DFT results

YInTe (space group P4/nmm)
functional: r2SCAN+rVV10
atomic volume: 27.8 Å^3/atom

Li₃NbO₄ (space group C2)
functional: r²SCAN
atomic volume: 9.2 Å^3/atom
experiment: Li3NbO4 (C2/m): volume 9.48 Å³/atom (300 K, diffraction)

Au₄Hg₃ (space group R3̄m)
functional: r²SCAN
atomic volume: 20.8 Å^3/atom

ScIBr (space group P1̄)
functional: r2SCAN+rVV10
atomic volume: 30.3 Å^3/atom

LiMnBi (space group P4/nmm)
functional: r2SCAN+rVV10
atomic volume: 23.8 Å^3/atom

MgCoRhO₄ (space group Imma)
functional: r²SCAN
atomic volume: 10.3 Å^3/atom

BiClF₂ (space group R3m)
functional: optB86b-vdW
atomic volume: 18.4 Å^3/atom

ScTaS4 (space group P2/c)
functional: r2SCAN+rVV10
atomic volume: 21.3 Å^3/atom

Li₂ZnGeO₄ (space group Cmc2₁)
functional: r²SCAN
atomic volume: 10.7 Å^3/atom

KNaH₂ (space group I4₁/amd)
functional: HSE06+D3
atomic volume: 16.9 Å^3/atom

Mg₂GeAs₂ (space group Cm)
functional: HSE06
atomic volume: 22.3 Å^3/atom

Sr₃SiI₂ (space group C2/m), no spin
functional: r2SCAN+rVV10
atomic volume: 37.8 Å^3/atom